Task: estimate the GGA-PBE result for a neutral Mo vacancy (V_{Mo}) (site 1 of 3) in TiMo7N8 (P3m1) (supercell of 32 atoms).
Answer: density of states within about 0.4 eV of the Fermi energy 0.453 states/eV per atom

Q: What does r²SCAN give for rutile-type osmium dioxide?
A: The density of states within about 0.4 eV of the Fermi energy is 0.462 states/eV per atom.

Task: estimate the GGA-PBEsol result for YBiV2O8 (I-4m2).
Answer: ε(0) 19.7

Task: estimate the PET-OMAD-S (machine-learned potential) result for Ge2BiSbTe5 (Cm).
Answer: atomic volume 30.6 Å3/atom

Task: estimate the HSE result for a substitutional N impurity at the C site (N_{C}) (site 1 of 5) in silicon carbide (P3m1) (site fraction 1/20) (remark: doubtful).
Answer: net spin magnetisation per cell 0.500 μ_B and maximum atom-resolved spin moment 0.007 μ_B

Task: estimate the GGA-PBE result for the (100) surface of NiFe (C2/m) (16.4 Å film).
Answer: workfunction 4.88 eV

Task: estimate the PW91 result for a substitutional S impurity at the Br site (S_{Br}) in AgNaBr2 (R-3m) (site fraction 1/14).
Answer: net spin magnetisation per cell 0.999 μ_B and maximum atom-resolved spin moment 0.310 μ_B

Q: What does HSE06@PBE give for a neutral Zr-on-Si antisite (site 2 of 2) in HfZrSi2O8 (I-4m2) (36-atom cell)?
A: The computed max. energy gap near EF is 6.724 eV and the computed HOMO-LUMO gap is 6.724 eV.

Task: estimate the GGA-PBEsol result for Pd substituting for Ni in Ni (Fm-3m) (1 in 27).
Answer: density of states within about 0.4 eV of the Fermi energy 1.545 states/eV per atom, degree of spin polarisation around EF -68.91 %, net spin magnetisation per cell 17.69 μ_B and maximum atom-resolved spin moment 0.713 μ_B

Task: estimate the WC result for a wurtzite boron phosphide(10-10) slab (d_slab = 5.5 Å).
Answer: electron affinity χ 4.34 eV

Task: estimate the GGA-PBEsol result for the (010) surface of PtNiGe2 (P21/m) (7.2 Å film).
Answer: surface energy σ 1.56 J/m²

Q: What does GGA-PBEsol give for the (001) surface of AgP2 (P21/c) (14.2 Å film)?
A: The surface energy σ is 1.10 J/m².

Task: estimate the GGA-PBE result for Se substituting for Cl in Ba2F2BrCl (P4mm) (1 in 4) (remark: doubtful: it includes the strain energy of another functional's geometry).
Answer: energy of substitution 3.16 eV

Task: estimate the GGA-PBEsol result for CaF2 (Fm-3m).
Answer: ε(0) 8.0
As measured, it has a static permittivity of 6.483 (fluorite, 15 K, TE011 dielectric resonator).

Task: estimate the GGA-PBEsol result for a SnGe4Se2Te3(0 1 0) slab (Cm) (d_slab = 6.2 Å).
Answer: surface energy σ 0.43 J/m²

Q: What does mBJ give for chalcopyrite LiGaTe2 (I-42d)?
A: The computed max. energy gap near EF is 2.380 eV and the computed HOMO-LUMO gap is 2.380 eV.
When it is measured, the band gap is 2.31 eV (chalcopyrite).